| Crystal | Symmetry | System | Theory | Remark | Result | measured |
|---|---|---|---|---|---|---|
| TiMoRu3Co3 | P4mm | at 2 GPa | r2SCAN | - | V/N 12.6 Å³ per atom | - |
| potassium tetrabromopalladate(II) | P4/mmm | - | HSE06@PBE | - | calculated electronic band gap 2.58 eV | optical gap 1.82 eV (single crystal, 8 K, optical absorption) |
| cesium copper trichloride | P63/mmc | - | LDA | - | electronic density of states near the Fermi level (within about 0.2 eV) 1.065 states/eV per atom | - |
| tetragonal BaTiO3 | P4mm | +0.8% biaxial strain in the (110) plane | rigid-ion Morse (force field) | - | V/N 13.0 Å³ per atom | unstrained BaTiO3 (P4mm): volume 12.81 Å³/atom (298 K, diffraction) |
| GdLaO2S | P3m1 | -1.5% uniaxial strain along [11-20] | PBE | - | maximum local spin moment 6.773 Bohr magnetons; elastic strain energy 1.729 meV per atom; axial stress under uniaxial loading (tensile positive) -1.885 GPa | - |
| marcasite iron disulfide | Pnnm | - | LDA | without LO-TO splitting | highest-frequency Γ mode without LO–TO splitting 494 cm-1 | highest zone-centre phonon 455 cm⁻¹ (Raman scattering) |
| VNbC2 | P-6m2 | -3% biaxial strain in the (0001) plane, other dimensions held | PBEsol | without LO-TO splitting | highest-frequency Γ mode without LO–TO splitting 715 cm-1 | - |
| tantalum pentoxide | Cmmm | +1.6% biaxial strain in the (001) plane, other dimensions held | PET-OMAD-S (machine-learned potential) | without LO-TO splitting | highest-frequency Γ mode without LO–TO splitting 765 cm-1 | - |